DFT results

PET-OMAD-S (machine-learned potential) run on As2Ga3In2Sb3 (#160) (remark: without LO-TO splitting) finished: highest optical phonon frequency at Γ = 241 cm⁻¹
DFT-r2SCAN run on CaCu4La (#44) (remark: without LO-TO splitting) finished: highest optical phonon frequency at Γ = 194 cm⁻¹
PET-OMat-S (machine-learned potential) run on Ag9Pt (#123) (remark: without LO-TO splitting) finished: highest optical phonon frequency at Γ = 168 cm⁻¹
DFT-HSE06 run on Pb2Sn2SeTe3 (R3m), +1% biaxial strain in the (0001) plane, other dimensions held (remark: without LO-TO splitting) finished: highest optical phonon frequency at Γ = 139 cm⁻¹
DFT-r2SCAN run on Ag3Ga (#221), +0.8% biaxial strain in the (111) plane (remark: without LO-TO splitting) finished: highest optical phonon frequency at Γ = 158 cm⁻¹
DFT-HSE06 run on WTa3 (Cmmm) (remark: without LO-TO splitting) finished: highest optical phonon frequency at Γ = 171 cm⁻¹
DFT-HSE06 run on Cs2Li4Br5Cl (I-42m), at 0.5 GPa (remark: without LO-TO splitting) finished: highest optical phonon frequency at Γ = 378 cm⁻¹
DFT-PBEsol run on Mg5O6Zn (#123) (remark: without LO-TO splitting) finished: highest optical phonon frequency at Γ = 648 cm⁻¹
DFT-PBEsol run on O2Si (#141) (remark: without LO-TO splitting) finished: highest optical phonon frequency at Γ = 917 cm⁻¹; vs experiment: O2Si (rutile (stishovite), P42/mnm): highest zone-centre phonon = 967 cm⁻¹ (Raman scattering)
DFT-HSE06 run on CdMnSe2 (#25) (remark: not the ground state; without LO-TO splitting) finished: highest optical phonon frequency at Γ = 235 cm⁻¹
DFT-PBEsol run on CdPb2S3 (#71), +1.5% biaxial strain in the (001) plane (remark: without LO-TO splitting) finished: highest optical phonon frequency at Γ = 233 cm⁻¹
DFT-r2SCAN run on Mg2O4Ti (#164), +1.5% shear strain between [1-100] and [0001] (remark: without LO-TO splitting) finished: highest optical phonon frequency at Γ = 772 cm⁻¹; vs experiment: unstrained Mg2O4Ti (alloy, Fd-3m): highest zone-centre phonon = 728 cm⁻¹ (Raman spectroscopy)